| compound | space group | case | method | remark | result | measured |
|---|---|---|---|---|---|---|
| AlB2-type hafnium diboride | P6/mmm, hexagonal | - | DFT-PBEsol | - | basal-plane resistivity due to electron-phonon scattering at room temperature 4.437 micro-ohm cm; electron-phonon coupling constant λ 0.122; mean free path l$_{e}$ of conduction electrons at room temperature 48.44 nm | resistivity 10 μΩ cm |
| BaSrPtSi | R3m | on the lattice of BaSrPtGe | DFT-PBEsol | - | basal-plane resistivity due to electron-phonon scattering at room temperature 40.43 micro-ohm cm; phonon contribution to the c-axis resistivity at room temperature 955.5 micro-ohm cm; electron-phonon coupling constant λ 0.248; mean free path l$_{e}$ of conduction electrons at room temperature 9.953 nm | - |
| rhombohedral ZrCoGe$_{2}$Si$_{2}$ | R3m, rhombohedral | lattice fixed to that of TiCoGe$_{2}$Si$_{2}$ | DFT-PBEsol | - | basal-plane resistivity due to electron-phonon scattering at room temperature 21.19 micro-ohm cm; phonon contribution to the c-axis resistivity at room temperature 14.29 micro-ohm cm; electron-phonon coupling constant λ 0.267; mean free path l$_{e}$ of conduction electrons at room temperature 10.83 nm | - |
| tetragonal CaPt$_{3}$Ga$_{4}$ | P4/mmm, tetragonal | - | DFT-r2SCAN | - | basal-plane resistivity due to electron-phonon scattering at room temperature 15.80 micro-ohm cm; phonon contribution to the c-axis resistivity at room temperature 22.93 micro-ohm cm; electron-phonon coupling constant λ 0.587; mean free path l$_{e}$ of conduction electrons at room temperature 6.764 nm | - |
| rhombohedral Ti$_{2}$TaMo$_{2}$ | R$\bar{3}$m, rhombohedral | - | DFT-r2SCAN | - | basal-plane resistivity due to electron-phonon scattering at room temperature 50.36 micro-ohm cm; phonon contribution to the c-axis resistivity at room temperature 42.02 micro-ohm cm; electron-phonon coupling constant λ 0.678; mean free path l$_{e}$ of conduction electrons at room temperature 2.492 nm | - |
| tetragonal LaGa$_{6}$Pd | P4/mmm, tetragonal | - | DFT-r2SCAN | - | basal-plane resistivity due to electron-phonon scattering at room temperature 18.94 micro-ohm cm; phonon contribution to the c-axis resistivity at room temperature 43.79 micro-ohm cm; electron-phonon coupling constant λ 0.463; mean free path l$_{e}$ of conduction electrons at room temperature 8.257 nm | - |
| NbIr5Al4 | P4/mmm | - | DFT-r2SCAN | - | basal-plane resistivity due to electron-phonon scattering at room temperature 4.645 micro-ohm cm; phonon contribution to the c-axis resistivity at room temperature 5.566 micro-ohm cm; electron-phonon coupling constant λ 0.324; mean free path l$_{e}$ of conduction electrons at room temperature 48.16 nm | - |
| tetragonal ZnZr$_{2}$Sn | I4/mmm, tetragonal | lattice fixed to that of MgZr$_{2}$Sn | DFT-PBEsol | - | basal-plane resistivity due to electron-phonon scattering at room temperature 17.16 micro-ohm cm; phonon contribution to the c-axis resistivity at room temperature 59.09 micro-ohm cm; electron-phonon coupling constant λ 0.406; mean free path l$_{e}$ of conduction electrons at room temperature 7.164 nm | - |
| hexagonal ZnAg$_{6}$Al | P$\bar{6}$m2, hexagonal | - | DFT-r2SCAN | - | basal-plane resistivity due to electron-phonon scattering at room temperature 8.145 micro-ohm cm; phonon contribution to the c-axis resistivity at room temperature 5.511 micro-ohm cm; electron-phonon coupling constant λ 0.334; mean free path l$_{e}$ of conduction electrons at room temperature 16.65 nm | - |
| tetragonal Sr$_{2}$CuN$_{2}$ | I4/mmm, tetragonal | - | DFT-r2SCAN | - | basal-plane resistivity due to electron-phonon scattering at room temperature 26.96 micro-ohm cm; phonon contribution to the c-axis resistivity at room temperature 71.31 micro-ohm cm; electron-phonon coupling constant λ 0.198; mean free path l$_{e}$ of conduction electrons at room temperature 6.463 nm | - |
| tetragonal YCo$_{2}$Si$_{2}$ | I4/mmm, tetragonal | - | DFT-PBEsol | - | basal-plane resistivity due to electron-phonon scattering at room temperature 17.50 micro-ohm cm; phonon contribution to the c-axis resistivity at room temperature 9.698 micro-ohm cm; electron-phonon coupling constant λ 0.189; mean free path l$_{e}$ of conduction electrons at room temperature 10.88 nm | - |
| tetragonal MgNbGa$_{2}$ | P4/mmm, tetragonal | - | DFT-r2SCAN | - | basal-plane resistivity due to electron-phonon scattering at room temperature 27.35 micro-ohm cm; phonon contribution to the c-axis resistivity at room temperature 19.51 micro-ohm cm; electron-phonon coupling constant λ 0.677; mean free path l$_{e}$ of conduction electrons at room temperature 5.138 nm | - |
| tetragonal CaCuSi$_{3}$ | I4mm, tetragonal | lattice fixed to that of CaPtSi$_{3}$ | DFT-PBEsol | - | basal-plane resistivity due to electron-phonon scattering at room temperature 11.48 micro-ohm cm; phonon contribution to the c-axis resistivity at room temperature 49.34 micro-ohm cm; electron-phonon coupling constant λ 0.402; mean free path l$_{e}$ of conduction electrons at room temperature 11.86 nm | - |
| hexagonal Ta$_{2}$TiB$_{6}$ | P6/mmm, hexagonal | - | DFT-r2SCAN | - | basal-plane resistivity due to electron-phonon scattering at room temperature 6.282 micro-ohm cm; phonon contribution to the c-axis resistivity at room temperature 6.091 micro-ohm cm; electron-phonon coupling constant λ 0.405; mean free path l$_{e}$ of conduction electrons at room temperature 13.21 nm | - |
| trigonal Ti$_{3}$WC$_{2}$As$_{2}$ | P3m1, trigonal | - | DFT-r2SCAN | doubtful | basal-plane resistivity due to electron-phonon scattering at room temperature 40.23 micro-ohm cm; phonon contribution to the c-axis resistivity at room temperature 39.51 micro-ohm cm; electron-phonon coupling constant λ 0.169; mean free path l$_{e}$ of conduction electrons at room temperature 10.93 nm | - |
| Ag3Zn | P63/mmc | - | DFT-PBEsol | - | basal-plane resistivity due to electron-phonon scattering at room temperature 5.247 micro-ohm cm; phonon contribution to the c-axis resistivity at room temperature 3.713 micro-ohm cm; electron-phonon coupling constant λ 0.271; mean free path l$_{e}$ of conduction electrons at room temperature 21.67 nm | - |
| rhombohedral LuZrPSe | R3m, rhombohedral | - | DFT-r2SCAN | - | basal-plane resistivity due to electron-phonon scattering at room temperature 45.83 micro-ohm cm; phonon contribution to the c-axis resistivity at room temperature 127.3 micro-ohm cm; electron-phonon coupling constant λ 0.229; mean free path l$_{e}$ of conduction electrons at room temperature 8.153 nm | - |
| hexagonal Zr$_{2}$Mo$_{3}$N$_{5}$ | P$\bar{6}$m2, hexagonal | - | DFT-r2SCAN | - | basal-plane resistivity due to electron-phonon scattering at room temperature 37.34 micro-ohm cm; phonon contribution to the c-axis resistivity at room temperature 119.1 micro-ohm cm; electron-phonon coupling constant λ 0.496; mean free path l$_{e}$ of conduction electrons at room temperature 3.882 nm | - |
| rhombohedral Sr$_{2}$AuCu | R3m, rhombohedral | - | DFT-r2SCAN | - | basal-plane resistivity due to electron-phonon scattering at room temperature 12.30 micro-ohm cm; phonon contribution to the c-axis resistivity at room temperature 14.33 micro-ohm cm; electron-phonon coupling constant λ 0.176; mean free path l$_{e}$ of conduction electrons at room temperature 17.09 nm | - |
| tetragonal MgPt$_{5}$P | P4/mmm, tetragonal | - | DFT-PBEsol | - | basal-plane resistivity due to electron-phonon scattering at room temperature 14.85 micro-ohm cm; phonon contribution to the c-axis resistivity at room temperature 14.87 micro-ohm cm; electron-phonon coupling constant λ 0.237; mean free path l$_{e}$ of conduction electrons at room temperature 12.11 nm | - |
| ZrNiSi | P63mc | - | DFT-PBEsol | doubtful | basal-plane resistivity due to electron-phonon scattering at room temperature 35.34 micro-ohm cm; phonon contribution to the c-axis resistivity at room temperature 90.78 micro-ohm cm; electron-phonon coupling constant λ 0.255; mean free path l$_{e}$ of conduction electrons at room temperature 18.87 nm | - |
| LaPd2Al | P63/mmc | - | DFT-r2SCAN | - | basal-plane resistivity due to electron-phonon scattering at room temperature 16.38 micro-ohm cm; phonon contribution to the c-axis resistivity at room temperature 34.95 micro-ohm cm; electron-phonon coupling constant λ 0.398; mean free path l$_{e}$ of conduction electrons at room temperature 7.039 nm | - |
| rock salt zirconium nitride | - | +3% axial strain in the [111] direction | DFT-r2SCAN | - | basal-plane resistivity due to electron-phonon scattering at room temperature 15.93 micro-ohm cm; phonon contribution to the c-axis resistivity at room temperature 16.39 micro-ohm cm; electron-phonon coupling constant λ 0.868; mean free path l$_{e}$ of conduction electrons at room temperature 4.548 nm | unstrained ZrN (Fm-3m): electron–phonon coupling constant 0.627 (by McMillan's formula from the critical temperature); unstrained ZrN (fcc, Fm-3m): resistivity 21 μΩ cm; unstrained ZrN (rock-salt, Fm-3m): resistivity 13.6 μΩ cm (bulk, approximate) |
| Ni2SnSb | P-6m2 | -1.2% biaxial strain in the (0001) plane | DFT-PBEsol | - | basal-plane resistivity due to electron-phonon scattering at room temperature 7.026 micro-ohm cm; phonon contribution to the c-axis resistivity at room temperature 14.49 micro-ohm cm; electron-phonon coupling constant λ 0.277; mean free path l$_{e}$ of conduction electrons at room temperature 12.57 nm | - |
| rhombohedral BaAuZnIn | R3m, rhombohedral | - | DFT-r2SCAN | - | basal-plane resistivity due to electron-phonon scattering at room temperature 48.41 micro-ohm cm; phonon contribution to the c-axis resistivity at room temperature 158.5 micro-ohm cm; electron-phonon coupling constant λ 1.026; mean free path l$_{e}$ of conduction electrons at room temperature 3.647 nm | - |
| AlB2-type BaGa$_{2}$ | - | - | DFT-PBEsol | - | basal-plane resistivity due to electron-phonon scattering at room temperature 100.6 micro-ohm cm; phonon contribution to the c-axis resistivity at room temperature 229.0 micro-ohm cm; electron-phonon coupling constant λ 0.684; mean free path l$_{e}$ of conduction electrons at room temperature 2.691 nm | - |
| hexagonal Ta$_{4}$Pt$_{3}$ | P6/mmm, hexagonal | - | DFT-r2SCAN | - | basal-plane resistivity due to electron-phonon scattering at room temperature 45.23 micro-ohm cm; phonon contribution to the c-axis resistivity at room temperature 19.79 micro-ohm cm; electron-phonon coupling constant λ 0.581; mean free path l$_{e}$ of conduction electrons at room temperature 4.036 nm | - |
| tetragonal LaIrP | I4$_{1}$md, tetragonal | - | DFT-r2SCAN | - | basal-plane resistivity due to electron-phonon scattering at room temperature 104.2 micro-ohm cm; phonon contribution to the c-axis resistivity at room temperature 102.4 micro-ohm cm; electron-phonon coupling constant λ 0.829; mean free path l$_{e}$ of conduction electrons at room temperature 2.087 nm | electron–phonon coupling constant 0.67 |
| PtGe | P4/nmm | - | DFT-PBEsol | - | basal-plane resistivity due to electron-phonon scattering at room temperature 11.58 micro-ohm cm; phonon contribution to the c-axis resistivity at room temperature 10.52 micro-ohm cm; electron-phonon coupling constant λ 0.201; mean free path l$_{e}$ of conduction electrons at room temperature 20.30 nm | - |
| tetragonal PtAg$_{2}$Cu$_{4}$ | I4/mmm, tetragonal | - | DFT-r2SCAN | - | basal-plane resistivity due to electron-phonon scattering at room temperature 6.045 micro-ohm cm; phonon contribution to the c-axis resistivity at room temperature 5.627 micro-ohm cm; electron-phonon coupling constant λ 0.188; mean free path l$_{e}$ of conduction electrons at room temperature 20.66 nm | - |
| hexagonal Hf$_{4}$AsGaN$_{2}$ | P$\bar{6}$m2, hexagonal | lattice fixed to that of Hf$_{4}$AuGaN$_{2}$ | DFT-r2SCAN | - | basal-plane resistivity due to electron-phonon scattering at room temperature 41.23 micro-ohm cm; phonon contribution to the c-axis resistivity at room temperature 75.48 micro-ohm cm; electron-phonon coupling constant λ 0.582; mean free path l$_{e}$ of conduction electrons at room temperature 4.279 nm | - |
| tetragonal CaRu$_{2}$SiP | I4mm, tetragonal | - | DFT-r2SCAN | - | basal-plane resistivity due to electron-phonon scattering at room temperature 28.34 micro-ohm cm; phonon contribution to the c-axis resistivity at room temperature 24.45 micro-ohm cm; electron-phonon coupling constant λ 0.392; mean free path l$_{e}$ of conduction electrons at room temperature 5.916 nm | - |